Computed values

* KReN2 (R-3m): r2SCAN+rVV10 volume per atom 11.9 A^3/atom
* HgPdCl4 (P-42_1m): r2SCAN+rVV10 volume per atom 25.9 A^3/atom
* cadmium tin arsenide (CdSnAs2) (Pmc2_1): PBE volume per atom 29.4 A^3/atom
* CaAl2Si2 (P-3m1): HSE06 volume per atom 21.1 A^3/atom [experimental value: volume 21.11 Å³/atom (diffraction)]
* Mn(NH3)2Br2 (C2/m): r2SCAN+rVV10 volume per atom 12.6 A^3/atom
* LiZnGaP2 (P-4m2): r2SCAN+rVV10 volume per atom 17.2 A^3/atom
* LiMg7Si3P (R3m): r2SCAN volume per atom 20.5 A^3/atom
* MnRu (Pm-3m): r2SCAN volume per atom 13.4 A^3/atom
* RbFe4Ni3As2 (R-3m): r2SCAN volume per atom 16.1 A^3/atom
* Sr3Fe2O4Cl2 (I4/mmm): r2SCAN+U volume per atom 16.7 A^3/atom
* Ruddlesden-Popper SrLa2Al2O7 (I4/mmm): PBE volume per atom 12.3 A^3/atom
* thallium arsenic selenide (Tl3AsSe3) (R3m), spin-paired calculation: PBE volume per atom 31.5 A^3/atom [experimental value: Tl3AsSe3 (R3m): volume 28.50 Å³/atom (diffraction)]
* Fe(OH)Cl (Cmc2_1): r2SCAN volume per atom 13.1 A^3/atom
* LaAu2Sn (P6_3/mmc): r2SCAN volume per atom 24.2 A^3/atom
* MnIrO3 (R-3): r2SCAN+U volume per atom 11.1 A^3/atom
* ZrNb2H4 (I4_1/a): r2SCAN volume per atom 9.8 A^3/atom